1. Cu1 Hf1 Se3 Tl1 in Cmcm, orthorhombic: optB86b-vdW (remark: doubtful: it includes the strain energy of another functional's geometry) ΔHf -0.86 eV per atom
2. wurtzite CdSe in P6_3mc, hexagonal, under uniaxial strain of -1% in the [1-100] direction: bond-order (force field) E_strain 0.518 meV per atom, longitudinal stress in uniaxial tension (+) or compression (−) -0.608 GPa
3. wurtzite BeO in P63mc, +5.4% shear strain between [11-20] and [0001]: LMBJ theoretical lowest direct band-gap energy E_dir 9.643 eV; vs experiment: unstrained BeO (wurtzite, P63mc): band gap 10.5 eV (approximate value)
4. Al2 Cu2 S1 Se3 in C2, monoclinic: HSE06 theoretical lowest direct band-gap energy E_dir 2.459 eV
5. Sr4 Zn1 in I4/mmm, tetragonal: PET-OMAD-S (machine-learned potential) (remark: without LO-TO splitting) highest-frequency Γ mode without LO–TO splitting 113 cm⁻¹
6. LiIn2SbTe2 in I-4m2, +1.5% biaxial strain in the (110) plane: r2SCAN wavenumber of the lowest-lying optical phonon at the Brillouin zone centre (negative if imaginary) 39.34 cm⁻¹
7. Ge1 S1 Se3 Sn1 in Pm, monoclinic: HSE06+D3(BJ) theoretical bandgap energy 0.66 eV
8. Al1 As1 P1 Tl1 in R3m, rhombohedral: r2SCAN wavenumber of the lowest-lying optical phonon at the Brillouin zone centre (negative if imaginary) 51.78 cm⁻¹, orientation-averaged phonon thermal conductivity at 300 K 18.49 W/mK, κL perpendicular to c at 300 K 20.93 W/mK, lattice contribution to the c-axis thermal conductivity at 300 K 13.60 W/mK, average lattice thermal conductivity of the isotopically pure crystal at 300 K 18.57 W/mK
9. Hf1 Nb2 S6 in P-31m, trigonal: LDA wavenumber of the lowest-lying optical phonon at the Brillouin zone centre (negative if imaginary) 100.2 cm⁻¹
10. Ba1 F8 Pb3 in Pm-3m, cubic: PET-MAD-S 1.6 (machine-learned potential) Voigt-Reuss-Hill Poisson ratio ν_VRH 0.342, longitudinal sound velocity vl (polycrystalline) 3.879 km/s, transverse sound velocity vt of the polycrystalline aggregate 1.899 km/s, θD from elastic constants 242.4 K
11. Mo2 Ni6 Ru3 W1 in C2/m, monoclinic, ε_biax = -3.6% in the (001) plane, all other strains zero: PET-OMat-S (machine-learned potential) E_strain 68.21 meV per atom, average in-plane stress (σxx + σyy)/2 (tensile > 0) -26.49 GPa
12. C4 Sn3 Ti1 in R3m, rhombohedral: vdW-DF-cx ΔHf 0.60 eV per atom
13. InGaPAs in Pmm2: LAK V/N 25.3 Å3/atom
14. Hg2 S2 Te3 Zn3 in R3m, rhombohedral, under +4.5% shear between [1-100] and [11-20]: Stillinger-Weber (force field) (remark: without LO-TO splitting) highest-frequency Γ mode without LO–TO splitting 402 cm⁻¹
15. Co2Si in Fm-3m: optB86b-vdW DOS within ~0.4 eV of EF 1.463 states/eV per atom
16. Al1 Cl4 Cu1 in I-4, tetragonal: r2SCAN (remark: without LO-TO splitting) highest-frequency Γ mode without LO–TO splitting 475 cm⁻¹
17. Ga1 In1 La1 Sn1 in Pmmm, orthorhombic: HISS+SOC DOS within ~0.2 eV of EF 0.357 states/eV per atom
18. In1 La1 O3 in P6_3/mmc, hexagonal, -2.4% (0001) biaxial strain: PBEsol V/N 15.2 Å3/atom; vs experiment: unstrained In1 La1 O3 (Pnma): volume 13.97 Å³/atom (295 K, diffraction)
19. Mg2 S1 Se1 Te2 Zn2 in Pm, monoclinic: PBEsol V/N 26.2 Å3/atom
20. Cs1 Sb1 Sn1 in P3m1, trigonal: r2SCAN average electron effective mass 0.45 mₑ
21. Hf3 N4 in C2/m, monoclinic: r2SCAN ΔHf -1.99 eV per atom
22. Ir1 Si2 Ti1 in Pmc2_1, orthorhombic: PBEsol DOS within ~0.2 eV of EF 0.610 states/eV per atom, Voigt–Reuss–Hill shear modulus 67.77 GPa, E_VRH 181.5 GPa, Voigt-Reuss-Hill Poisson ratio ν_VRH 0.339, longitudinal sound velocity vl (polycrystalline) 5.613 km/s, transverse sound velocity vt of the polycrystalline aggregate 2.769 km/s
23. WNi4 in R-3m: r2SCAN (remark: doubtful) DOS within ~0.2 eV of EF 1.211 states/eV per atom
24. Ca2 Mg3 Pd2 in C2/m, monoclinic, +1% (001) biaxial strain: vdW-DF-C09 DOS within ~0.2 eV of EF 0.502 states/eV per atom
25. Ga3 In2 P4 Sb1 in R3m, rhombohedral, -0.8% (0001) biaxial strain: r2SCAN lattice constant a 4.050 angstrom, cell parameter along the c axis 50.34 angstrom, density ρ 4.769 g/cc, average nearest-neighbor distance 2.432 angstrom, distance from indium to the closest atom in its first coordination shell 2.514 angstrom, maximum first-shell In–neighbour separation r_max 2.561 angstrom
26. Co3 Fe2 Mn1 Si6 in C2/m, monoclinic: r2SCAN (remark: doubtful) theoretical bandgap energy 0.00 eV
27. Au2 Cd1 Ge1 Se2 Te2 in Fmm2, orthorhombic: PBEsol V/N 28.2 Å3/atom
28. Al4 Ru5 Ta1 in P4/mmm, tetragonal: HSE06 DOS within ~0.2 eV of EF 0.416 states/eV per atom
29. Au1 Mo1 Zn1 in P4mm, tetragonal: AM05 ΔHf 0.11 eV per atom
30. Rh3 Y2 Zr1 in P-3m1, trigonal: r2SCAN+SOC ΔHf -0.85 eV per atom
31. Al2 As3 P1 Sr3 in C2, monoclinic, under uniaxial strain of -2.4% in the [100] direction: PBEsol theoretical bandgap energy 1.21 eV
32. Br2 S2 Zr1 in C2/m, monoclinic: r2SCAN+D3(BJ)-ATM (remark: without LO-TO splitting) highest-frequency Γ mode without LO–TO splitting 557 cm⁻¹